Simulation summary

crystal	space group	system	method	calculated band gap [eV]	experiment
CuAu5Sn4 (110) surface	I4, no. 79	17.8 Å thin film	r2SCAN meta-GGA	0.00	-
V2FeGa	Ama2	(110) surface, 9.3 Å film	DFT-LDA	0.00	-
LiCuHPS4	P1	-	DFT-LDA	1.73	-
NbGe	-	(001)-oriented film, about 10 Å thick, with titanium in place of the outermost niobium	DFT (PBEsol)	0.00	-
KLiCu2Cl4 (001) surface	I222, no. 23	16.0 Å thin film	DFT (PBEsol)	2.26	-
K4ZnCdPbSn	Cm, no. 8	-	HSE12s	0.34	-
Lu6In2S11O	P1, no. 1	-	HSE06 hybrid DFT	2.81	-
YAuSi	P-6m2	(11-20) surface, 6.4 Å film	HSE06 hybrid DFT	0.00	-
TiCu2Al4	R3m	(11-20) surface, 5.6 Å film	r²SCAN+rVV10	0.00	-
Nb2V3Al	P63/mmc	-	HISS	0.00	-
Zn2InAsN4	Pmn21	-	HSE06 hybrid DFT	2.25	-
Ba2In6Sn (10-10) surface	P-3m1, no. 164	11.7 Å thin film	HSE06 hybrid DFT	0.00	-
Mo3CoNi2Si3	Imm2	(010) surface, 4.0 Å film	HSE06 hybrid DFT	0.00	-
IrNiO4	P2/c	(001) surface, 7.5 Å film	PBEsol+DMFT	0.00	-
InSb2Se	R3m, no. 160	2D sheet, thickness of 2 layers	DFT-LDA	0.00	-
Ta6SnAu	Pm-3, no. 200	-	SG4	0.00	-
CdSiSb2	I-42d	(110) surface, 9.0 Å film	HSE06 hybrid DFT	0.76	-
Ag2Zn8Ga (100) surface	C2/m, no. 12	6.7 Å thin film	HSE12	0.00	-
Pt3CuAl2 (110) surface	P4/mmm, no. 123	6.0 Å thin film	TASK	0.00	-
Ba2YNbO6 (110) surface	Fm-3m, no. 225	5.9 Å thin film	AM05	2.77	bulk Ba2YNbO6 (Fm-3m): band gap 3.8 eV (powder, diffuse reflectance)
PtSe (101) surface	P4_2/m, no. 84	9.6 Å thin film	HSE06 hybrid DFT	0.89	-
CdI2-type SiS2	P-3m1	-	GW (G0W0@PBEsol)	2.38	-
Sb2Ge2O7	C2/m, no. 12	-	GW (G0W0@r²SCAN)	3.10	-
Ge3AsP2	C2/m	sheet, 1 layer	r²SCAN+D3(BJ)	1.98	-